Calculated properties

Q: What does WC give for La substituting for Ba in BaScCuTe3 [Cmcm] (1 in 6)?
A: The calculated largest gap near E$_F$ is 0.208 eV and the calculated E$_{gap}$ (HOMO-LUMO) is 0.000 eV.

Q: What does revPBE0 give for neutral Zn on the Bi site in Sr$_2$ZnAsBi [P2$_1$/m] (supercell of 30 atoms) (remark: doubtful: a hybrid seldom loses a moment, so this one has probably kept a false state from its start)?
A: The calculated largest gap near E$_F$ is 0.388 eV, the calculated E$_{gap}$ (HOMO-LUMO) is 0.000 eV, the total magnetic moment per cell is 0.000 μ_B and the maximum atom-resolved spin moment is 0.000 μ_B.

Q: What does HISS give for a neutral Cl vacancy in CsClF2 [Pnnm] (32-atom cell)?
A: The calculated largest gap near E$_F$ is 5.636 eV, the calculated E$_{gap}$ (HOMO-LUMO) is 0.025 eV, the total magnetic moment per cell is 1 μ_B and the maximum atom-resolved spin moment is 0.459 μ_B.

Q: What does DD-RSH-CAM give for ferroelectric LiTaO$_3$?
A: The calculated largest gap near E$_F$ is 6.191 eV and the calculated E$_{gap}$ (HOMO-LUMO) is 6.191 eV.
Experiment gives LiTaO3 (R3c) a band gap of 4.7 eV.

Task: estimate the hybrid DFT (HSE06) result for Nb substituting for Zr in a sheet of ZrTiI4 (1 in 6) (remark: doubtful).
Answer: calculated largest gap near E$_F$ 0.975 eV and calculated E$_{gap}$ (HOMO-LUMO) 0.975 eV

Q: What does hybrid DFT (HSE06) give for InYAl$_2$N$_4$ [P3m1] (at a (0001) biaxial strain of +3%, indices referred to the ordered structure's axes)?
A: The calculated largest gap near E$_F$ is 2.384 eV and the calculated E$_{gap}$ (HOMO-LUMO) is 2.384 eV.

Q: What does evGW0@r²SCAN give for a neutral Xe interstitial in BaMnZnF6 [P312] (27-atom cell)?
A: The calculated largest gap near E$_F$ is 6.529 eV and the calculated E$_{gap}$ (HOMO-LUMO) is 6.529 eV.

Task: estimate the hybrid DFT (HSE06) result for neutral tellurium on the lead site (next to 3 Se and 3 Te) in ordered PbS0.25Se0.25Te0.5 [R-3m] (32-atom cell).
Answer: calculated largest gap near E$_F$ 0.772 eV and calculated E$_{gap}$ (HOMO-LUMO) 0.772 eV

Task: estimate the HSEsol result for Tl$_3$Cu$_3$Ta$_2$S$_8$ [P1].
Answer: calculated largest gap near E$_F$ 2.814 eV and calculated E$_{gap}$ (HOMO-LUMO) 2.814 eV

Task: estimate the DFT (r2SCAN) result for W-site Sn (site 1 of 2) in monoclinic WO$_3$ [P2$_1$/c] (substituted fraction x = 1/8) (remark: doubtful: the k-mesh, or the interpolation on it, may be too coarse).
Answer: calculated largest gap near E$_F$ 1.569 eV
Experimentally, undoped WO3 (P21/c) has a band gap of 2.75 eV.

Q: What does DFT-PBEsol give for W-site Mn in CaWO$_4$ [I4$_1$/a] (12.5% Mn doping) (remark: doubtful)?
A: The calculated largest gap near E$_F$ is 1.510 eV.

Task: estimate the hybrid DFT (HSE06) result for Mg-site Ag (4-fold site) in CaMg$_2$PBi [P3m1] (substituted fraction x = 1/18).
Answer: calculated largest gap near E$_F$ 0.975 eV and calculated E$_{gap}$ (HOMO-LUMO) 0.000 eV

Task: estimate the HISS result for Sr substituting for In in corundum-type In2O3 [R-3c] (1 in 16).
Answer: calculated largest gap near E$_F$ 3.114 eV, calculated E$_{gap}$ (HOMO-LUMO) 0.000 eV, total magnetic moment per cell 1 μ_B and maximum atom-resolved spin moment 0.186 μ_B
Experiment gives undoped In2O3 (corundum (α), R-3c) an optical gap of 3.7 eV.

Q: What does HLE17 give for Mg-site Cu in KMg$_4$Sb$_3$ [P4/mmm] (substituted fraction x = 1/16)?
A: The calculated largest gap near E$_F$ is 1.245 eV and the calculated E$_{gap}$ (HOMO-LUMO) is 0.000 eV.

Q: What does DD-r²SCANH give for Hf-site Mn in orthorhombic perovskite SrHfO$_3$ [Pnma] (substituted fraction x = 1/8)?
A: The calculated largest gap near E$_F$ is 4.087 eV, the calculated E$_{gap}$ (HOMO-LUMO) is 4.087 eV, the total magnetic moment per cell is 3 μ_B and the maximum atom-resolved spin moment is 2.862 μ_B.
As measured, SrHfO3 (Pnma) has a band gap of 6.1 eV (film, spectroscopic ellipsometry).

Task: estimate the hybrid DFT (HSE06) result for a neutral F vacancy in a sheet of CuF$_3$ (supercell of 32 atoms).
Answer: calculated largest gap near E$_F$ 1.352 eV